First-principles data

Task: estimate the MACE-MPA-0+D3(BJ) (machine-learned potential) result for YSc7In4N12 (I4mm).
Answer: cell volume per atom 12.0 Å^3/atom

Task: estimate the DFT-PBEsol result for Pt2CuZn (Fm-3m).
Answer: cell volume per atom 13.5 Å^3/atom

Q: What does DFT (LDA) give for KCo2In9 (P6/mmm)?
A: The cell volume per atom is 22.3 Å^3/atom.
In experiments on it, the volume is 23.63 Å³/atom (293 K, diffraction).

Q: What does DFT-PBEsol give for MnCoPdNi5 (P4/mmm)?
A: The cell volume per atom is 11.3 Å^3/atom.

Q: What does DFT (r2SCAN) give for Nb2V2CN3 (Imm2)?
A: The cell volume per atom is 9.9 Å^3/atom.

Task: estimate the rev-vdW-DF2 result for As (Cmce).
Answer: cell volume per atom 22.9 Å^3/atom
In experiments on it, the volume is 22.43 Å³/atom (diffraction).

Q: What does DFT (r2SCAN) give for Mg2SnO4 (Pbam)?
A: The cell volume per atom is 11.1 Å^3/atom.

Task: estimate the DFT-PBEsol result for monoclinic Ga2S3 (Cc).
Answer: cell volume per atom 21.6 Å^3/atom
Experimentally, Ga2S3 (Cc) has a volume of 21.34 Å³/atom (294 K, diffraction).

Q: What does rigid-ion Morse (force field) give for CoNiZr2O6 (R3)?
A: The cell volume per atom is 11.9 Å^3/atom.

Task: estimate the SevenNet-l3i5 (machine-learned potential) result for HfWN2 (P-6m2).
Answer: cell volume per atom 11.3 Å^3/atom

Q: What does PET-MAD-S 1.6 (machine-learned potential) give for YScN2 (Pmmn)?
A: The cell volume per atom is 13.0 Å^3/atom.

Task: estimate the MACE-MPA-0 (machine-learned potential) result for Ba2ZnCdO2Se2 (Pm).
Answer: cell volume per atom 24.3 Å^3/atom

Task: estimate the DFT-PBEsol result for LiAgNb2Te6 (C2/m).
Answer: cell volume per atom 24.6 Å^3/atom

Q: What does PET-OMat-S+D3(BJ) (machine-learned potential) give for CdHgZn2Se2Te2 (Pmm2)?
A: The cell volume per atom is 28.5 Å^3/atom.

Task: estimate the PET-MAD-S 1.6 (machine-learned potential) result for AlGa2PAs2 (P1).
Answer: cell volume per atom 22.0 Å^3/atom

Task: estimate the MACE-MPA-0 (machine-learned potential) result for Al3InGa2N6 (P1).
Answer: cell volume per atom 11.8 Å^3/atom